crystal; symmetry; system; functional; remark; result; measured
GaIn₂Rh₂Ru; I4/mmm, no. 139; -; r²SCAN; -; "density 10.84 g cm⁻³; ⟨dNN⟩ 2.696 Å; length of lattice vector a 4.447 Å; c-axis lattice parameter 18.78 Å; average bond length from Ga to its 8 closest atoms 2.703 Å; average bond length from In to its 8 closest atoms 2.728 Å"; -
Br₃Ca₂Cl₃Li₂; P1, no. 1; -; HSE; -; atomic volume 26.4 Å³ per atom; -
bismuth antimonate; Cm, no. 8; -; r2SCAN+D3(BJ); -; "wavenumber of the lowest-lying optical phonon at the Brillouin zone centre (negative if imaginary) 104.3 cm-1; ε∞ (isotropic average) 4.414; isotropically averaged refractive index n(λ → ∞) 2.101"; -
AgPt₂Y; I4/mmm, no. 139; -; HSE; -; "N(E) within ~0.2 eV of EF 0.231 states/eV per atom; Fermi velocity averaged over the Fermi surface 8.612 10⁵ m/s"; -
Ge₂MoNbSi₂; Amm2, no. 38; -; GGA-PBEsol; without LO-TO splitting; ω_max(Γ) 343 cm-1; -
BiIO₂Zn; I4mm, no. 107; -; GGA-PBEsol; doubtful: the cell is unstable against strain in DFT; "single-crystal elastic constant C11 108.3 GPa; single-crystal elastic constant C12 47.60 GPa; single-crystal elastic constant C13 8.86 GPa; single-crystal elastic constant C33 41.54 GPa; single-crystal elastic constant C44 -15.16 GPa"; -
Mg₂Sb₂Sr; I4/mmm, no. 139; -; GGA-PBEsol; -; atomic volume 28.6 Å³ per atom; Mg2Sb2Sr (P-3m1): volume = 29.96 Å³/atom (diffraction)
AlZn₃; P6̄m2, no. 187; -; HSE; -; N(E) within ~0.2 eV of EF 0.307 states/eV per atom; -
KLiSe; P6̄m2, no. 187; -; r2SCAN+D3(BJ); -; E_form -1.36 eV per atom; -
delafossite CuInO2; R-3m; +1.2% shear strain between [0001] and [1-100]; PBE0; -; wavenumber of the lowest-lying optical phonon at the Brillouin zone centre (negative if imaginary) 125.8 cm-1; -
GaY; Cmcm, no. 63; -; r²SCAN; without LO-TO splitting; ω_max(Γ) 199 cm-1; -
GeSi₂; P3̄m1, no. 164; under an applied pressure of 1 GPa; optB88-vdW; -; atomic volume 21.3 Å³ per atom; -
Ba₄C₂CuLiO₁₀; I4̄2m, no. 121; ε_[100] = -0.75%, uniaxial; GGA-PBEsol; without LO-TO splitting; ω_max(Γ) 1446 cm-1; -
GeHfTe; P4/nmm, no. 129; -; LAK; doubtful; N(E) within ~0.2 eV of EF 0.108 states/eV per atom; -
Al₂As₂GaSb; I4̄m2, no. 119; ε_[100] = +2.25%, uniaxial; GW (G0W0 from PBEsol); -; calculated lowest direct bandgap 1.601 eV; -
BF₅Na₂; I4₁/amd, no. 141; -; GGA-PBEsol; -; "ε∞ (isotropic average) 1.725; isotropically averaged refractive index n(λ → ∞) 1.313; linear birefringence (e-ray index minus o-ray index) -0.009"; -